[HSE06@PBE] ordered Ba0.5Sr0.5HfO3 [Fm-3m]: computed bandgap = 5.38 eV
[DFT (PBE)] Ca2FeNiO6 [P4/mmm]: computed bandgap = 0.00 eV
[r2SCAN meta-GGA] Cu2MgSiSe4 [P-3m1]: computed bandgap = 0.00 eV
[DFT (PBEsol)] ScZrRu3Ni3 [P-4m2], 5 GPa: computed bandgap = 0.00 eV
[GW (G₀W₀@PBE)] ScBi2AlO6 [R3]: computed bandgap = 3.87 eV
[r2SCAN meta-GGA] ordered Sn0.5Ge0.5TiO4 [P3]: computed bandgap = 4.28 eV
[HSE06@PBE] K4CdP2 [R-3m]: computed bandgap = 1.51 eV
[DFT-LDA] Ge5Si7 [P3m1], under uniaxial strain of +1% in the [1-100] direction (remark: doubtful: the gap is so narrow that the bands may be crossed or inverted): computed bandgap = 0.12 eV
[r2SCAN meta-GGA] C14 Laves phase TiFe2, uniaxial ε_[0001] = +3.6%, ε_⊥ = 0 (remark: doubtful): computed bandgap = 0.00 eV
[HSE06@PBE] GaBP2 [P3m1]: computed bandgap = 1.02 eV
[DFT-LDA] Ni6SbTe2 [I4mm]: computed bandgap = 0.00 eV
[DFT-LDA] NbW3Se8 [Pmm2], (010) plane strained biaxially by -3%: computed bandgap = 0.00 eV
[PBE+D3(BJ)] ordered GaSe0.75S0.25 [P3m1]: computed bandgap = 0.91 eV
[PBEsol0] LiScO2 [P3m1], fixed LiAlO2 cell: computed bandgap = 5.19 eV
[HSE06@PBE] CuAu-ordered InGaP2 [P-4m2], +3% biaxial strain in the (001) plane, other dimensions held: computed bandgap = 1.10 eV [expt.: unstrained InGaP2 (phase not stated): band gap = 1.8 eV]
[WC] wolframite-type ScNbO4 [P2/c], fixed YNbO4 cell: computed bandgap = 2.92 eV [expt.: unstrained ScNbO4 (monoclinic wolframite-type, P2/c): band gap = 4.8 eV (powder, UV-vis diffuse reflectance)]
[HSE03] Si2GeN4 [P2_1/m]: computed bandgap = 4.78 eV
[HSE06+D3(BJ)] Sb2Se2Te, 2D sheet (remark: doubtful: the step to a band edge, which was taken from another method's bands, may not hold here): computed bandgap = 1.05 eV
[revPBE] WMoSeTe3 [P3m1], -1% biaxial strain in the (0001) plane: computed bandgap = 0.67 eV
[HSE06 hybrid DFT] geikielite (MgTiO3) [R-3]: computed bandgap = 5.24 eV [expt.: band gap = 3.7 eV (geikielite)]
[GFN1-xTB (tight binding)] 3C-SiC, (110) plane strained biaxially by -1.5%: computed bandgap = 1.80 eV [expt.: unstrained SiC (3C, F-43m): band gap = 2.2 eV (bulk)]
[DFT (PBE)] CdSnO3 [R32], (0001) plane strained biaxially by +3%: computed bandgap = 0.20 eV [expt.: unstrained CdSnO3 (perovskite): band gap = 3.0 eV]
[DFT (PBEsol)] ordered Sn1.5Ge0.5SiN4 [Pm], (100) plane strained biaxially by +1.5%: computed bandgap = 1.14 eV
[DFT (PBE)] Pu2C3-type La2C3, under uniaxial strain of -1% in the [111] direction: computed bandgap = 0.00 eV [expt.: unstrained La2C3 (I-43d): band gap = 0 eV (a metal, no gap)]
[DFT (PBEsol)] ordered MgS0.5Te0.5 [R3m]: computed bandgap = 1.38 eV
[DFT (PBEsol)] ordered In0.75Ga0.25As0.25Sb0.75 [Cm], under uniaxial strain of +0.75% in the [100] direction: computed bandgap = 0.00 eV
[HSE06@PBE] CaPbSn2O6 [P4/mmm]: computed bandgap = 3.43 eV
[LDA+U] CuMnO2 [P-1], 2.5 GPa: computed bandgap = 0.98 eV
[HSE06@PBE] Ca3BN3 [P4/mmm]: computed bandgap = 1.61 eV
[HSE06 hybrid DFT] In5GaN6 [P3m1]: computed bandgap = 0.87 eV
[DFT (PBE)] La2IrSn4 [Amm2], +3% biaxial strain parallel to (010), zero out-of-plane strain: computed bandgap = 0.00 eV
[GLLB-SC] β-Ga2O3, +4.5% biaxial strain parallel to (001), zero out-of-plane strain: computed bandgap = 3.53 eV [expt.: unstrained Ga2O3 (C2/m): band gap = 4.8 eV (approximate)]